yttrium orthoaluminate [R3m] was studied in SevenNet-0 (machine-learned potential), where its formation energy equals -3.2 eV/atom. Experimentally, YAlO3 (perovskite, Pnma) has a formation enthalpy of -1813.4 kJ/mol (298 K).
Within EAM (force field), FeCoPt [P3m1] is found to have a G_VRH of 48.36 GPa, a Hill-averaged Young's modulus of 133.0 GPa, a stiffness matrix element C11 of 282.4 GPa, a stiffness matrix element C12 of 152.1 GPa, a stiffness matrix element C13 of 114.2 GPa and a stiffness matrix element C33 of 269.1 GPa.
Within PBE, Ta4C5 [I4/m] (+2% biaxial strain in the (001) plane) is found to have a strain along the (001) plane normal of -0.979 %.
beta-silicon nitride (+3% biaxial strain in the (11-20) plane) was studied in GFN1-xTB (tight binding), where its direction-averaged hole mass mh (harmonic mean) equals 1.680 m₀, its elastic strain energy equals 21.09 meV per atom and its avg. in-plane stress (+ = tension) equals 9.708 GPa.
GeFe2O4 [I4_1/amd] was studied in r²SCAN, where its largest local magnetic moment (spin contribution) equals 3.630 μ_B. In the lab, GeFe2O4 (Fd-3m) shows an ordered moment of 3 μB (for Fe, give or take 0.1, in a non-coplanar order with six propagation vectors, by neutron diffraction, on a single crystal).
KBiHf2Se6 [P4/mmm] was studied in PBE, where its formation energy equals -0.8 eV/atom.
ordered MoSe0.5Te1.5 [P3m1] (+0.5% uniaxial strain along [11-20]) was studied in rev-vdW-DF2, where its a equals 3.477 angstrom, its length of lattice vector c equals 13.78 angstrom, its mass density equals 7.500 g/cm³, its nearest-neighbor distance averaged over all atoms equals 2.671 angstrom, its min. Se–1NN distance equals 2.568 angstrom and its maximum distance from Se to its first-shell neighbors equals 2.572 angstrom.
ScAlN2 [P3m1] was studied in GLLB-SC, where its calculated Eg^dir equals 5.799 eV.
YAg [Pm-3m] was studied in PET-OMat-S (machine-learned potential), where its B0 equals 64 GPa. As measured, YAg (Pm-3m) has a bulk modulus of 70.1 GPa (single crystal, from measured single-crystal elastic constants).
V4Ni4PbSi3 [P-43m] was studied in MACE-MPA-0 (machine-learned potential), where its formation energy equals -0.1 eV/atom.
Within optB88-vdW, TaSi [Fm-3m] is found to have an average DOS within approximately ±0.2 eV of the Fermi level of 0.584 states/eV per atom and an avg. Fermi velocity vF of 6.476 10⁵ m/s.
Within PBE, Ni8CN [P4/mmm] is found to have an average DOS within approximately ±0.2 eV of the Fermi level of 1.464 states/eV per atom, a DOS spin polarization near EF of -29.56 % and a largest local magnetic moment (spin contribution) of 0.618 μ_B.
Within GLLB-SC, Au6CdZrSe6 [R3] is found to have a calculated energy band gap of 1.2 eV.
Sb2GaP3 [P-6m2] was studied in MACE-MPA-0 (machine-learned potential), where its formation energy equals 0.2 eV/atom.
Within LDA, Co2Fe2Ni [I4mm] is found to have a calculated energy band gap of 0.0 eV.
Within PET-OMat-S (machine-learned potential), B2 NiTi [Pm-3m] is found to have a formation energy of -0.4 eV/atom. Measurements on it find a formation enthalpy of -67 kJ/mol (B2).
K2ZnF2Cl2 [I4/mmm] was studied in PBEsol, where its formation energy equals -2.1 eV/atom.
ordered Ag2Sb0.25As0.75 [Amm2] was studied in PBE, where its formation energy equals 0.1 eV/atom.
MoReS2Se2 [P-6m2] (-1.5% uniaxial strain along [11-20]) was studied in PBE+D3(BJ), where its average DOS within approximately ±0.2 eV of the Fermi level equals 0.349 states/eV per atom, its elastic strain energy equals 2.400 meV per atom and its uniaxial stress σ (positive in tension) equals -2.915 GPa.
Within PBEsol, tricopper silicide [Fm-3m] is found to have a formation energy of -0.1 eV/atom. As measured, Cu3Si (phase not stated) has a formation enthalpy of -13.6 kJ/mol.
Zr2WTaSi4 [Pm] was studied in LDA, where its average DOS within approximately ±0.2 eV of the Fermi level equals 0.593 states/eV per atom.
Within WC, MgZnO2 [R-3m] (+2% biaxial strain in the (0001) plane, other dimensions held) is found to have a calculated Eg^dir of 2.444 eV. In experiments on MgZnO2 (alloy, P63mc), the band gap is 4.5 eV (film).
A two-dimensional (2D) nanosheet of stannous oxide (+1.6% uniaxial strain in its plane, at right angles to a shortest lattice vector) was studied in RPBE, where its VBM depth below vacuum equals 5.2 eV.
Within LDA, ordered W0.5Mo0.5SSe [P-6m2] is found to have a formation energy of -0.9 eV/atom.
ordered ZnS0.75Se0.25 [P3m1] (+2% biaxial strain in the (0001) plane, other dimensions held) was studied in PBE, where its CBM effective mass equals 0.14 m₀.
ordered Ba0.5Sr0.5HfO3 [P4/mmm] was studied in RPBE (remark: doubtful), where its direction-averaged hole mass mh (harmonic mean) equals 1.307 m₀.
A two-dimensional (2D) nanosheet of MoSTe (+1.5% biaxial strain in its plane) was studied in PBEsol, where its elastic strain energy equals 5.524 meV per atom and its mean normal membrane stress (tension positive) equals 1.958 N/m.
Within MACE-MPA-0 (machine-learned potential), In3Al3P2Sb4 [P3m1] is found to have a mean atomic volume of 29 Å³/atom.
Within PBEsol, TaW3C2 [P6_3/mmc] is found to have a mean atomic volume of 13 Å³/atom.
Within PBEsol, NbMoN2 [P-3m1] (-1% uniaxial strain along [0001]) is found to have an a of 2.872 angstrom, a length of lattice vector c of 5.659 angstrom, a mass density of 8.906 g/cm³, a nearest-neighbor distance averaged over all atoms of 2.170 angstrom, a min. Nb–1NN distance of 2.199 angstrom and a maximum distance from Nb to its first-shell neighbors of 2.199 angstrom.
TaWC2 [Pmm2] (-1% biaxial strain in the (001) plane) was studied in r²SCAN, where its average DOS within approximately ±0.2 eV of the Fermi level equals 0.586 states/eV per atom, its avg. Fermi velocity vF equals 3.780 10⁵ m/s, its elastic strain energy equals 5.190 meV per atom and its avg. in-plane stress (+ = tension) equals -7.857 GPa.
Hf3VN4 [Pm-3m] was studied in PBEsol (remark: doubtful), where its ν_VRH equals 0.261, its longitudinal sound speed in the polycrystalline material equals 6.481 km/s, its S-wave velocity of the polycrystalline material equals 3.684 km/s and its elastic-constant Debye temperature TD equals 552.3 K.